DFT results

Mg2SbN (R-3m, no. 166) / PET-OMat-S (machine-learned potential) / second-order elastic constant C44: 27.99 GPa / isotropic Poisson ratio (VRH): 0.231 / speed of sound (longitudinal, polycrystalline): 5.255 km s⁻¹ / shear sound speed (polycrystalline): 3.109 km s⁻¹ / Debye temperature Θ_D from the average sound velocity: 397.7 K
Ba2Al7Sn (P-4m2) / r²SCAN+SOC / DOS near E_F (about ±0.2 eV): 0.232 states/eV per atom
ZnAs (Pbca), -1.6% uniaxial strain along [010] / PBEsol / wavenumber of the lowest-lying optical phonon at the Brillouin zone centre (negative if imaginary): 49.09 1/cm / average lattice thermal conductivity at 300 K: 2.782 W m⁻¹ K⁻¹ / lattice thermal conductivity (κ_xx + κ_yy + κ_zz)/3 at 300 K with one isotope per element: 2.793 W m⁻¹ K⁻¹; vs lab value: unstrained ZnAs (Pbca): thermal conductivity 2 W/(m K) (295 K, total conductivity measured at 2-400 K)
Ba3Si5 (P-62m, no. 189) / r2SCAN (remark: doubtful: two programs disagree under PBEsol) / electron-phonon coupling constant λ: 0.526
CaF2-type nickel disilicide, +3% uniaxial deformation along [110] / r2SCAN / DOS near E_F (about ±0.2 eV): 0.271 states/eV per atom / average Fermi velocity: 6.604 10⁵ m/s / direction-averaged Drude plasma frequency: 5.426 eV / mean ρ_0 × λ over crystal directions: 13.75 10⁻¹⁶ Ω m² / energy relative to the unstrained structure: 4.937 meV per atom / σ_uniaxial (tensile > 0): 4.383 GPa; vs lab value: unstrained NiSi2 (Fm-3m): plasma energy 4.6 eV
Be2Si2PAs3 (C2) / PET-OMat-S (machine-learned potential) / wavenumber of the lowest-lying optical phonon at the Brillouin zone centre (negative if imaginary): 130.4 1/cm
Cd7ZnSe8 (P3m1, no. 156) / PET-MAD-S 1.6 (machine-learned potential) / Voigt–Reuss–Hill shear modulus: 16.95 GPa / Hill Young's modulus E_H: 45.61 GPa / second-order elastic constant C11: 72.16 GPa / second-order elastic constant C12: 38.19 GPa / second-order elastic constant C13: 34.93 GPa / second-order elastic constant C33: 83.24 GPa
GaB3P3Sb (Cm) / PET-OMat-S (machine-learned potential) / wavenumber of the lowest-lying optical phonon at the Brillouin zone centre (negative if imaginary): 92.16 1/cm